First-principles data

## AuInTe2 (space group I-42d)
PBEsol+D3(BJ) results
volume: 31 A^3/atom

## hexagonal Al4MgSr (space group P6/mmm), uniaxial strain ε = +2% along [11-20]
HSE results
volume: 23 A^3/atom

## orthorhombic ordered In0.25Al0.75N (space group Amm2)
GGA-PBEsol results
volume: 12 A^3/atom

## rhombohedral magnesium germanium nitride (space group R3m)
GGA-PBEsol results
volume: 12 A^3/atom

## alpha-titanium
MEAM (force field) results
volume: 18 A^3/atom
experiment: volume 17.64 Å³/atom (diffraction)

## MgCu2SiS4 (space group I-42m), +0.75% biaxial strain in the (001) plane
r²SCAN results
volume: 19 A^3/atom
experiment: unstrained MgCu2SiS4 (Pmn21): volume 18.83 Å³/atom (293 K, diffraction)

## triclinic ordered LiCaBr0.5Cl2.5 (space group P1)
r2SCAN+rVV10 results
volume: 24 A^3/atom

## Mg2PbGePAs3 (space group P1)
GGA-PBEsol results
volume: 26 A^3/atom

## monoclinic SnSi2Ge2O9 (space group C2)
HISS results
volume: 12 A^3/atom

## tetragonal Al2Pt2LaB (space group P4/mmm)
vdW-DF results
volume: 19 A^3/atom

## chalcopyrite-type CuPN2
r²SCAN results
volume: 10 A^3/atom

## trigonal Zn3HgCd2S6 (space group P3m1), under biaxial strain of -1% in the (10-10) plane
GGA-PBEsol results
volume: 22 A^3/atom